Calculated properties

Ta3N5 (space group Cmcm), (001) surface, 5.1 Å film; HSE06@PBE; computed minimum direct energy gap 1.892 eV
TiWO5 (space group Pmn21); HSE03; computed minimum direct energy gap 2.961 eV
CaCl2 (space group Fm-3m), (111) surface, 7.6 Å film; HSE06@PBE; computed minimum direct energy gap 6.820 eV [measured: bulk CaCl2 (Pnnm): band gap = 10.5 eV (single crystal, XPS and quantum yield)]
NbO5V (space group No. 31); LAK; computed minimum direct energy gap 2.429 eV
HfMgO5Ti (space group No. 12); DFT-PBEsol; computed minimum direct energy gap 2.983 eV
(11-20) ordered InAs0.5Sb0.5 surface (space group No. 156), d_slab = 4.5 Å; HSEsol; computed minimum direct energy gap 2.150 eV [measured: InAs0.5Sb0.5 (alloy, zinc blende, F-43m): band gap = 0.11 eV (film, 5 K, magneto-infrared transmission)]
Bi2Te2Se (space group R-3m), sheet, 2 layers; hybrid DFT (HSE06); computed minimum direct energy gap 0.869 eV [measured: bulk Bi2Te2Se (R-3m): band gap = 0.3 eV]
Ga2Se3, thin (010)-oriented layer, thickness ~12 Å, S replacing the outermost Se atoms; PBE0@PBE; computed minimum direct energy gap 2.856 eV
Ge2Sc2Se5 (space group No. 164), 2D sheet, layer count 2; rev-vdW-DF2; computed minimum direct energy gap 0.854 eV
I2LaO2Y (space group No. 74); DFT (LDA); computed minimum direct energy gap 3.386 eV
(1 1 0) Pb3S2Se surface (space group No. 139), d_slab = 9.1 Å; DFT-PBE; computed minimum direct energy gap 0.871 eV
β-GaSe (space group P63/mmc); HSE06@PBE; computed minimum direct energy gap 1.593 eV [measured: smallest direct gap = 1.97 eV (powder, diffuse reflectance)]
(1 1 0) ordered Mg0.5Zn0.5O surface (space group No. 123), d_slab = 10.7 Å; PBE0@PBE; computed minimum direct energy gap 4.760 eV [measured: Mg0.5Zn0.5O (alloy, P63mc): band gap = 4.5 eV (film)]
(0 1 0) ordered Si1.5Ge0.5C surface (space group No. 9), d_slab = 15.2 Å; hybrid DFT (HSE06); computed minimum direct energy gap 1.042 eV
zinc-blende InSb (space group F-43m), (110) surface, 7.0 Å film; DFT-PBE; computed minimum direct energy gap 0.781 eV [measured: bulk InSb (F-43m): band gap = 0.16 eV]
MgHgS2 (space group R3m), (11-20) surface, 8.3 Å film; DFT-PBE; computed minimum direct energy gap 1.708 eV
ordered In0.5Ga0.5S (space group No. 164), 2D sheet, layer count 3; HSE06@PBE; computed minimum direct energy gap 2.141 eV
S4Se2W3 (space group No. 8), 2D sheet, layer count 2; DFT-PBE; computed minimum direct energy gap 1.302 eV
hexagonal Na3Sb (space group P63/mmc), (0001) surface, 4.8 Å film; DFT-PBEsol; computed minimum direct energy gap 0.620 eV [measured: bulk Na3Sb (α, P63/mmc): band gap = 1.1 eV]
alpha-cristobalite GaO4P; DFT-PBEsol; computed minimum direct energy gap 4.558 eV [measured: GaO4P (P3121): band gap = 7.1 eV]
(0 1 0) Rh2O3(II)-type In2O3 surface, d_slab = 5.6 Å; DFT-PBE; computed minimum direct energy gap 0.654 eV [measured: bulk In2O3 (cubic bixbyite, Ia-3): optical gap = 3.75 eV]
(1 1 0) tetragonal GeS2 surface (space group No. 122), d_slab = 9.8 Å; HSE06@PBE; computed minimum direct energy gap 3.101 eV
(11-20) CHfOSr surface (space group No. 160), d_slab = 6.9 Å; HSE06@PBE; computed minimum direct energy gap 1.554 eV
BaSb2O6 (space group P-31m), (11-20) surface, 8.1 Å film; DFT (r2SCAN); computed minimum direct energy gap 2.794 eV